## TiWGe (titanium tungsten germanide) (I4mm)
DFT-HSE06 results
volume: 15.3 Å³ per atom

## MoPbO2 (molybdenum lead oxide) (C2/m)
DFT-HSE06 results
density of states within about 0.4 eV of the Fermi level: 0.322 states/eV per atom
largest spin moment on one atom: 1.890 μB

## intermetallic AuSn (P6/mmm)
MACE-MPA-0 (machine-learned potential) results
remark: doubtful: it relaxed to a cell whose proportions differ from the given one's by over 8%; without LO-TO splitting
highest zone-center phonon: 116 cm⁻¹

## NbNiCo4 (F-43m)
DFT-r2SCAN results
magnetic moment: 1.04 μB per atom

## K2RbYI6 (potassium rubidium yttrium iodide) (R3)
r2SCAN0 results
volume: 49.1 Å³ per atom

## ZrS2 (zirconium sulfide) (P63mc)
r2SCAN+D3(BJ) results
volume: 23.0 Å³ per atom

## CdHg3Te4 (I-42m), +4.5% shear strain between [001] and [110]
PET-OMat-S (machine-learned potential) results
remark: without LO-TO splitting
highest zone-center phonon: 136 cm⁻¹

## MgWS4 (magnesium tungsten sulfide) (P2/c), -4.5% (100) biaxial strain
DFT-PBEsol results
energy relative to the unstrained cell: 25.59 meV/atom
mean in-plane stress, positive in tension: -4.584 GPa

## ordered SrSe0.5Te0.5 (P4/mmm)
DFT-PBEsol results
lowest optical phonon at the zone centre (negative if imaginary): 53.73 cm⁻¹
mean lattice thermal conductivity at 300 K: 5.582 W/(m K)
lattice thermal conductivity across the c axis at 300 K: 5.888 W/(m K)
lattice thermal conductivity along the c axis at 300 K: 4.970 W/(m K)
mean lattice thermal conductivity at 300 K with a single isotope of each element: 5.697 W/(m K)

## intermetallic WFe4 (I4/mmm)
PBEsol+DMFT results
largest lasting moment of a d shell in the paramagnet: 2.003 μB
largest instantaneous moment of a d shell: 2.470 μB

## CaBeZn2S4 (P3m1)
DFT-r2SCAN results
theoretical band gap: 2.81 eV

## Nb2PtCu (I4/mmm)
N12 results
formation energy: -0.24 eV per atom

## L21 FeCo2Ge, +2.4% [110] uniaxial strain
MS-PBEl results
density of states within about 0.2 eV of the Fermi level: 0.268 states/eV per atom
mean Fermi velocity: 6.003 10⁵ m/s
spin polarisation near the Fermi level: 19.51 %
largest spin moment on one atom: 3.052 μB
energy relative to the unstrained cell: 5.183 meV/atom
uniaxial stress, positive in tension: 6.222 GPa

## CuSnF6 (P-1), -3% uniaxial strain along [010]
DFT-PBEsol results
magnetic moment: 0.12 μB per atom

## intermetallic Ca2La4CoNi3 (Cm), +2% (001) biaxial strain
PET-OMat-S (machine-learned potential) results
volume: 26.9 Å³ per atom

## La2Fe2Al2C (C2/m)
MS-PBEl results
density of states within about 0.2 eV of the Fermi level: 0.642 states/eV per atom

## BaZnGe (P4/nmm)
DFT-PBEsol results
density of states within about 0.4 eV of the Fermi level: 0.206 states/eV per atom
highest zone-centre vibration of the computed cell: 178.0 cm⁻¹

## intermetallic LaAg2Al2 (I4/mmm)
PBEsol+SOC results
remark: without LO-TO splitting
highest zone-center phonon: 343 cm⁻¹

## HfTiMnPt (P4mm)
OFR2 results
volume: 15.3 Å³ per atom

## intermetallic BaAg2AuZn (I4mm)
DFT-r2SCAN results
density of states within about 0.2 eV of the Fermi level: 0.387 states/eV per atom
Drude plasma energy (mean over directions): 4.781 eV
Drude plasma energy (in the basal plane): 4.654 eV
Drude plasma energy (along c): 5.027 eV
resistivity times mean free path, ρλ (mean over directions): 17.26 10⁻¹⁶ Ω m²
resistivity times mean free path, ρλ (in the basal plane): 18.02 10⁻¹⁶ Ω m²

## Na2YSbTe4 (P2/m)
DFT-r2SCAN results
mean distance from the Y site to its 6 nearest neighbours: 3.096 Å

## ZnCd2Se3 (zinc cadmium selenide) (P3m1), -3% [0001] uniaxial strain
DFT-PBEsol results
lowest optical phonon at the zone centre (negative if imaginary): 22.14 cm⁻¹

## AuIn2SbTe2 (I-4m2)
DFT-HSE06 results
volume: 33.9 Å³ per atom

## InBiO3 (indium bismuth oxide) (R-3)
PET-OMat-S (machine-learned potential) results
volume: 15.0 Å³ per atom
lab value: InBiO3 (Pna21): volume 13.99 Å³/atom (diffraction)